Simulation summary

With r2SCAN meta-GGA, we obtain for CoMn2N3 (Imm2) a largest atomic moment of 2.80 μB, a magnetisation of 0.73 T and a size of the spin polarisation at Fermi level of 99 %.

With r2SCAN meta-GGA, we obtain for antiperovskite Mn3CuN (remark: the magnetic order is undecided) a largest atomic moment of 3.18 μB, a magnetisation of 2.04 T, a size of the spin polarisation at Fermi level of 6 % and a lead of parallel spins over the best other order of 2 meV per magnetic atom. When Mn3CuN (tetragonal, P4/mmm) is measured, the ordered moment is 1.12 μB (for Mn, Mn III site, approximate).

Calculations on Y5CN4 (I4/mmm) with r2SCAN meta-GGA yield a largest atomic moment of 0.32 μB, a magnetisation of 0.00 T, a size of the spin polarisation at Fermi level of 0.00 % and a lead of parallel spins over the best other order of -7 meV per magnetic atom.

With r2SCAN meta-GGA, we obtain for Mn3Fe3Si2 (R3m, no. 160) (remark: the magnetic order is undecided) a largest atomic moment of 3.01 μB, a magnetisation of 0.00 T, a size of the spin polarisation at Fermi level of 0.00 % and a lead of parallel spins over the best other order of -2 meV per magnetic atom.

Calculations on RbMnN2 (Cmce) with r2SCAN meta-GGA yield a largest atomic moment of 1.00 μB, a magnetisation of 0.00 T, a size of the spin polarisation at Fermi level of 0.00 % and a lead of parallel spins over the best other order of -11 meV per magnetic atom.

Calculations on RbCoMnO4 (P21/m, no. 11) with r²SCAN+U yield a largest atomic moment of 2.67 μB, a magnetisation of 0.00 T and a lead of parallel spins over the best other order of -2 meV per magnetic atom.

Calculations on CuCl2 (Pnnm) with r2SCAN meta-GGA yield a largest atomic moment of 0.57 μB, a magnetisation of 0.00 T and a lead of parallel spins over the best other order of -5 meV per magnetic atom. When CuCl2 (monoclinic layered, C2/m) is measured, the ordered moment is 0.5 μB (for Cu, 2 K, neutron powder diffraction).

Calculations on NaNi4O8 (P63/mmc, no. 194) with r²SCAN+U (remark: the magnetic order is undecided) yield a largest atomic moment of 1.16 μB, a magnetisation of 0.08 T, a size of the spin polarisation at Fermi level of 100 % and a lead of parallel spins over the best other order of 0.0 meV per magnetic atom.

With r²SCAN+U, we obtain for Ta2V4O9 (P-1) a largest atomic moment of 2.12 μB, a magnetisation of 0.00 T and a lead of parallel spins over the best other order of -179 meV per magnetic atom.

Calculations on Li2VTe2 (R-3m, no. 166) with HSE06+D3 yield a largest atomic moment of 2.59 μB, a magnetisation of 0.00 T and a lead of parallel spins over the best other order of -17 meV per magnetic atom.

Calculations on CdNiPtO4 (P4122, no. 91) with r²SCAN+U yield a largest atomic moment of 1.69 μB, a magnetisation of 0.00 T and a lead of parallel spins over the best other order of -2 meV per magnetic atom.

With r²SCAN+U, we obtain for FeNbO4 (Pbcn, no. 60) a largest atomic moment of 4.01 μB and a lead of parallel spins over the best other order of -76 meV per magnetic atom.

Calculations on VMnCo4Ge2 (I41/amd, no. 141) with r2SCAN meta-GGA yield a largest atomic moment of 3.43 μB, a magnetisation of 1.00 T, a size of the spin polarisation at Fermi level of 100 % and a lead of parallel spins over the best other order of 123 meV per magnetic atom.

With r2SCAN meta-GGA, we obtain for Fe3Co4 (R-3, no. 148) a largest atomic moment of 3.06 μB, a magnetisation of 2.40 T, a size of the spin polarisation at Fermi level of 55 % and a lead of parallel spins over the best other order of 77 meV per magnetic atom.

With r2SCAN meta-GGA, we obtain for La4Al3I6 (P-31m, no. 162) a largest atomic moment of 0.09 μB, a magnetisation of 0.02 T, a size of the spin polarisation at Fermi level of 27 % and a lead of parallel spins over the best other order of 5 meV per magnetic atom.

Calculations on Cr2F5 (C2/c) with r²SCAN+U yield a largest atomic moment of 3.06 μB, a magnetisation of 0.00 T and a lead of parallel spins over the best other order of -9 meV per magnetic atom. Experiment gives it an ordered moment of 2.66 μB (for Cr, 2 K, neutron powder diffraction).

With r2SCAN meta-GGA, we obtain for Ca2Pr4Zn3 (I4/mmm, no. 139) (remark: 4f moments left out; the magnetic order is undecided) a largest atomic moment of 0.22 μB, a magnetisation of 0.00 T, a size of the spin polarisation at Fermi level of 0.00 % and a lead of parallel spins over the best other order of -8 meV per magnetic atom.

With r²SCAN+U, we obtain for FeGeO3(OH) (Pm, no. 6) a largest atomic moment of 3.95 μB, a magnetisation of 0.00 T and a lead of parallel spins over the best other order of -25 meV per magnetic atom.

With r²SCAN+U+rVV10, we obtain for GaMoF6 (R-3, no. 148) (remark: the magnetic order is undecided) a largest atomic moment of 1.77 μB, a magnetisation of 0.00 T and a lead of parallel spins over the best other order of 0.0 meV per magnetic atom.

With r2SCAN meta-GGA, we obtain for FeNi2 (I41/amd, no. 141) a largest atomic moment of 3.07 μB, a magnetisation of 1.58 T, a size of the spin polarisation at Fermi level of 71 % and a lead of parallel spins over the best other order of 75 meV per magnetic atom. In the lab, FeNi2 (alloy, Fm-3m) shows a saturation moment per atom of 1.444 μB (2 K, SQUID).

Calculations on MnRuSn (F-43m, no. 216) with r2SCAN meta-GGA yield a largest atomic moment of 3.86 μB, a magnetisation of 0.00 T, a size of the spin polarisation at Fermi level of 0.00 % and a lead of parallel spins over the best other order of -184 meV per magnetic atom.

Calculations on Cs3Pt (Pnma, no. 62) with r2SCAN meta-GGA (remark: the magnetic order is undecided) yield a largest atomic moment of 0.03 μB, a magnetisation of 0.03 T and a size of the spin polarisation at Fermi level of 41 %.

Calculations on ScFe3Co4 (Im-3m, no. 229) with r2SCAN meta-GGA yield a largest atomic moment of 3.12 μB, a magnetisation of 1.76 T, a size of the spin polarisation at Fermi level of 38 % and a lead of parallel spins over the best other order of 210 meV per magnetic atom.

With r²SCAN+U, we obtain for CuPd3O6 (Cmmm, no. 65) a largest atomic moment of 0.70 μB, a magnetisation of 0.00 T, a size of the spin polarisation at Fermi level of 0.00 % and a lead of parallel spins over the best other order of -14 meV per magnetic atom.

Calculations on Ba4SrFeRu2O12 (P4, no. 75) with r²SCAN+U (remark: the magnetic order is undecided) yield a largest atomic moment of 3.80 μB and a magnetisation of 0.00 T.

Calculations on Bi3Re3O11 (Pn-3, no. 201) with r2SCAN meta-GGA yield a largest atomic moment of 0.61 μB, a magnetisation of 0.00 T, a size of the spin polarisation at Fermi level of 13 % and a lead of parallel spins over the best other order of -34 meV per magnetic atom.

With r2SCAN meta-GGA, we obtain for Cs4MgBi2 (I4/mcm) a largest atomic moment of 0.07 μB, a magnetisation of 0.02 T and a size of the spin polarisation at Fermi level of 46 %.

Calculations on FeNi4 (I4/m, no. 87) with r2SCAN meta-GGA yield a largest atomic moment of 3.09 μB, a magnetisation of 1.26 T, a size of the spin polarisation at Fermi level of 72 % and a lead of parallel spins over the best other order of 70 meV per magnetic atom. Measurements on FeNi4 (Fm-3m) find a saturation magnetisation of 1.04 T (298 K).

Calculations on Sr2CuO2F2 (I4/mmm, no. 139) with r²SCAN+U yield a largest atomic moment of 0.54 μB, a magnetisation of 0.00 T and a lead of parallel spins over the best other order of -134 meV per magnetic atom.

Calculations on O3-NaVO2 with r2SCAN meta-GGA yield a largest atomic moment of 1.46 μB, a magnetisation of 0.00 T and a lead of parallel spins over the best other order of -50 meV per magnetic atom. In experiments on NaVO2 (C2/m), the ordered moment is 0.98 μB (powder, for V).

With r²SCAN+U, we obtain for CaCr2O4 spinel a largest atomic moment of 2.50 μB, a magnetisation of 0.85 T and a lead of parallel spins over the best other order of 2 meV per magnetic atom. As measured, CaCr2O4 (Pnma) has an ordered moment of 2.88 μB (for Cr, 1.5 K, neutron powder diffraction).

Calculations on Ti4CAs3 (P63/mmc, no. 194) with r2SCAN meta-GGA yield a largest atomic moment of 0.44 μB, a magnetisation of 0.15 T, a size of the spin polarisation at Fermi level of 14 % and a lead of parallel spins over the best other order of 6 meV per magnetic atom.